Calculated properties

compound; symmetry; system; functional; remark; result; experimental value
ordered Ga0.8Al0.2P; Imm2, no. 44; -; PBEsol+D3; -; "calculated largest energy gap near the Fermi level 1.577 eV; calculated HOMO-LUMO energy gap ΔE_HL 1.577 eV"; -
HgCd3RbAs3; Pmm2, no. 25; -; PBE; -; formation energy -0.17 eV per atom; -
ZrPI; -; 2D sheet; r2SCAN; -; "cell parameter a 3.920 Å; geometric thickness (center to center of the outermost atoms) 3.230 Å"; -
(11-20) AlGaO3 surface; R3c, no. 161; 9.8 Å thick film; PBE; -; IP 7.17 eV; -
FeCoSi4; R-3m; (11-20) surface, 7.6 Å film; r2SCAN; doubtful; density of states N(E) averaged over approximately E_F ± 0.2 eV 0.571 states/eV per atom; -
ordered Hf0.5Zr0.5Ge0.5Si0.5O4; I-4, no. 82; -; MACE-MPA-0 (machine-learned potential); -; "c44 72.97 GPa; highest Γ-point phonon frequency of the simulation cell 795.6 cm^-1; mixing enthalpy with respect to I-4 Hf2GeSiO8 and I-4 Zr2GeSiO8 1.823 meV atom⁻¹; ν_H 0.317; polycrystalline longitudinal elastic wave velocity v_l 7.135 km/s; S-wave velocity of the polycrystalline material 3.696 km/s"; -
(100) BiBaO2Cl surface; Cmcm, no. 63; 11.6 Å thick film; LDA; -; electron affinity (EA) 4.43 eV; -
PbBr2; P63mc, no. 186; -; r2SCAN; -; calculated E_g (direct) 2.910 eV; PbBr2 (Pnma): band gap = 4.23 eV (from exciton spectrum)
Si4Ge3C; P-43m, no. 215; neutral Ge vacancy (VGe), 32-atom supercell, referenced to the pure elements; RPBE; doubtful: it includes the strain energy of another functional's geometry; defect formation energy 1.45 eV; -
HfS2; C2/m, no. 12; -; LDA (VWN); -; calculated VBM–CBM gap 0.66 eV; HfS2 (P-3m1): band gap = 2.0 eV (indirect)
WSeTe; P63mc, no. 186; -; CHGNet 0.3.0+D3(BJ) (machine-learned potential); -; volume per atom 22.2 Å³ per atom; -
TaNBr; P3m1, no. 156; -; PBE; doubtful: it includes the strain energy of another functional's geometry; formation energy -0.39 eV per atom; -
(11-20) ordered AlP0.5As0.25Sb0.25 surface; R3m, no. 160; 4.1 Å thick film; PBE; -; calculated E_g (direct) 1.986 eV; -
(11-20) ordered In0.6Ga0.4As surface; Cm, no. 8; 6.3 Å thick film; r2SCAN; -; calculated VBM–CBM gap 0.68 eV; -
cubic AlAs; -; -; PET-OMAD-S (machine-learned potential); -; "VRH shear modulus G 36.60 GPa; Young's modulus E in the Hill approximation 92.99 GPa; c11 99.95 GPa; c12 51.34 GPa; c44 48.16 GPa; ν_H 0.271"; shear modulus = 42.4 GPa, Young's modulus = 116 GPa, C11 = 119.3 GPa (zinc blende, 300 K), C12 = 57.5 GPa (zincblende), C44 = 57.2 GPa (zinc blende, 300 K), Poisson's ratio = 0.27
β-Si3N4; -; -; LAK; doubtful: it includes the strain energy of another functional's geometry; formation energy -1.28 eV per atom; formation enthalpy = -828 kJ/mol, or -1.226 eV/atom (powder, 298.15 K, fluorine combustion calorimetry)
Mg2Cd4Te5S; Cm; -; PBE+D3(BJ); -; directional harmonic mean hole mass ⟨1/m_h*⟩⁻¹ 0.242 m0; -
CuPt-ordered In0.5Al0.5P; R3m, no. 160; -; MACE-MPA-0+D3(BJ) (machine-learned potential); -; formation energy -0.35 eV per atom; -
Ga3PtY; I-4m2, no. 119; neutral O interstitial defect (O_i), periodic cell with 25 atoms; PBEsol; -; density of states N(E) averaged over approximately E_F ± 0.4 eV 0.354 states/eV per atom; -
Ni2Si; Pnma, no. 62; -; MS2; -; density of states N(E) averaged over approximately E_F ± 0.4 eV 0.414 states/eV per atom; -
cubic TiBaO3; Pm-3m, no. 221; -; LDA; -; "VRH shear modulus G 125.0 GPa; Young's modulus E in the Hill approximation 309.0 GPa; c11 347.4 GPa; c12 118.9 GPa; c44 132.8 GPa; ν_H 0.236"; "Young's modulus = 120 GPa (cubic, ceramic, above Tc), C11 = 214 GPa (cubic), C12 = 140 GPa (cubic), C44 = 119 GPa (cubic); TiBaO3 (P4mm): Poisson's ratio = 0.34 (296 K); TiBaO3 (tetragonal, P4mm): shear modulus = 67 GPa (polycrystal, 293 K, isotropic average from single-crystal data)"
GaAl3As4; Amm2; -; PBEsol; doubtful; static dielectric constant 12.6; -
(11-20) ZrHfCN surface; R3m, no. 160; 8.1 Å thick film; PBEsol; -; WF 3.23 eV; -
La3Al11; C2/m; neutral La vacancy (site 2 of 2), 28-atom cell; PBE; -; density of states N(E) averaged over approximately E_F ± 0.4 eV 0.376 states/eV per atom; -